First-principles data

monoclinic KO3Cl (P21/m), (010) surface, 11.2 Å film
functional: HSE06@PBE
conduction band minimum below the vacuum level: 0.90 eV

TiGeO4(010) surface (Cmmm), 13.0 Å thin film
functional: vdW-DF2
conduction band minimum below the vacuum level: 6.75 eV

chalcopyrite AgInSe2 (I-42d), (110) surface, 12.9 Å film
functional: r²SCAN+D3(BJ)-ATM
conduction band minimum below the vacuum level: 4.64 eV

AsSbSeTe2 (R3m), 2D form, 1L
functional: HSE06@PBE
conduction band minimum below the vacuum level: 3.91 eV

copper indium selenide(11-20) surface (R3m), 4.1 Å thin film
functional: PBE
conduction band minimum below the vacuum level: 4.18 eV
experiment: CuInSe2 (chalcopyrite, I-42d): electron affinity 4.7 eV

AlBN2 (P3m1), (11-20) surface, 8.6 Å film
functional: PW91
conduction band minimum below the vacuum level: 2.40 eV

lithium copper hydride LiCuH2 (I-42d), (110) surface plane, 9.0 Å thin film
functional: HSE06
conduction band minimum below the vacuum level: 2.24 eV

indium gallium aluminum arsenide InGa2Al2As5 (Imm2), (010) surface plane, 6.1 Å thin film
functional: RPBE
conduction band minimum below the vacuum level: 4.67 eV

Sn3S5Se (Cm), 2D form, 2L
functional: PBE+D3(BJ)
remark: doubtful
conduction band minimum below the vacuum level: 5.12 eV

Mo3Te2Se4, 2D form
functional: PW91
conduction band minimum below the vacuum level: 3.72 eV

Pb2SnS2Se(010) surface (Cm), 8.5 Å thin film
functional: r²SCAN
conduction band minimum below the vacuum level: 3.31 eV

zincblende aluminium antimonide(110) surface, 13.2 Å thin film
functional: LDA
conduction band minimum below the vacuum level: 4.31 eV
experiment: electron affinity 3.65 eV (single crystal, (110) face, photoelectric threshold minus gap)

lead metaantimonate(11-20) surface (P-31m), 8.1 Å thin film
functional: HSE06@PBE
conduction band minimum below the vacuum level: 4.68 eV

SnSSe (P3m1), 2D form, 4L
functional: PBE+D3(BJ)
conduction band minimum below the vacuum level: 5.60 eV

rock-salt LiBr (Fm-3m), (001) surface, 8.1 Å film
functional: SCAN
conduction band minimum below the vacuum level: 1.14 eV

cadmium(II) sulfide, (11-20) slab, thickness of about 8 Å, with substitution of the outermost S by Te
functional: PBEsol
conduction band minimum below the vacuum level: 3.81 eV

scandium aluminum phosphide ScAl2P3 (P-6m2), (11-20) surface plane, 3.6 Å thin film
functional: PBE
conduction band minimum below the vacuum level: 4.63 eV

β-YDS(110) surface (C2/m), 10.8 Å thin film
functional: PBE
conduction band minimum below the vacuum level: 2.10 eV

hafnium zirconium selenide Hf4ZrSe10 (C2/m), 2D form, 1L
functional: r²SCAN+D3(BJ)
conduction band minimum below the vacuum level: 4.97 eV

gallium aluminum phosphide GaAlP2 (Pmn21), (100) surface plane, 3.8 Å thin film
functional: LDA
conduction band minimum below the vacuum level: 4.07 eV

InAlZnO4 (R3m), (11-20) surface, 4.9 Å film
functional: PBE
conduction band minimum below the vacuum level: 4.46 eV

SiGeO4(100) surface (P-421m), 6.5 Å thin film
functional: PBE+D3(BJ)
conduction band minimum below the vacuum level: 5.54 eV

In3AsSb2(010) surface (Imm2), 6.8 Å thin film
functional: PBE+D4
conduction band minimum below the vacuum level: 4.45 eV

orthorhombic zinc germanium dinitride(010) surface (Pna21), 6.5 Å thin film
functional: PBEsol
conduction band minimum below the vacuum level: 4.49 eV

alpha-cristobalite GeO2 (P41212), (001) surface, 9.0 Å film
functional: PBEsol
conduction band minimum below the vacuum level: 5.90 eV

CdI2-type magnesium diiodide, 2D form, 2L
functional: PBE+D3(BJ)
conduction band minimum below the vacuum level: 2.74 eV

Hf3SSe5 (Cm), 2D form, 3L
functional: PBE
remark: doubtful
conduction band minimum below the vacuum level: 5.11 eV

Al2GaNP2(11-20) surface (P3m1), 5.5 Å thin film
functional: PBE
conduction band minimum below the vacuum level: 4.59 eV

potassium yttrium tetrafluoride(11-20) surface (R-3m), 8.1 Å thin film
functional: LDA
conduction band minimum below the vacuum level: 1.39 eV

MoSeTe (P63mc), 2D form, 1L
functional: LDA+SOC
remark: doubtful
conduction band minimum below the vacuum level: 3.69 eV

zincblende gallium monoarsenide(110) surface, 8.0 Å thin film
functional: revTPSS
conduction band minimum below the vacuum level: 4.01 eV
experiment: electron affinity 4.07 eV (single crystal, (110) face, photoelectric threshold minus gap)

β-InSe (P63/mmc), sheet, 2 layers
functional: r²SCAN+D3(BJ)
conduction band minimum below the vacuum level: 4.47 eV
experiment: InSe (layered, R3m): electron affinity 4.45 eV (few layers)